Simulation summary

In3Cu5O4 (C2/m, no. 12), at 10 GPa by MACE-MPA-0 (machine-learned potential) → mean atomic volume 14 A^3/atom
InB3N4 (C2/m, no. 12) by rev-vdW-DF2 → mean atomic volume 11 A^3/atom
2H-TaS2 (P63/mmc) by DFT (LDA) → mean atomic volume 18 A^3/atom [experiment: volume = 19.18 Å³/atom (diffraction)]
ordered In0.4Ga0.6Sb (R3m, no. 160), +2% biaxial strain in the (0001) plane by SevenNet-l3i5 (machine-learned potential) → mean atomic volume 34 A^3/atom
ordered Al0.5In1.5O3 (R3, no. 146) by DFT (PBE) → mean atomic volume 12 A^3/atom
RbCuScN2 (P-4m2, no. 115), +1% uniaxial strain along [100] by DFT (PBE) → mean atomic volume 19 A^3/atom
rutile (titania), at 5 GPa by PET-OMat-S (machine-learned potential) → mean atomic volume 10 A^3/atom [experiment: TiO2 (P42/mnm) at ambient pressure: volume = 10.39 Å³/atom (300 K, diffraction)]
Cd2AsCl (P3m1), at 6 GPa by PBE+D3(BJ) → mean atomic volume 24 A^3/atom
HfSn3O8 (I-42m), at 5 GPa by PET-MAD-S 1.6 (machine-learned potential) → mean atomic volume 11 A^3/atom
HfNb5N6 (R32) by DFT (r2SCAN) → mean atomic volume 11 A^3/atom
ordered Ge0.25Si0.75O2 (P3m1, no. 156) by DFT (PBEsol) → mean atomic volume 18 A^3/atom
Ta2VC3 (Immm, no. 71) by SevenNet-0 (machine-learned potential) → mean atomic volume 11 A^3/atom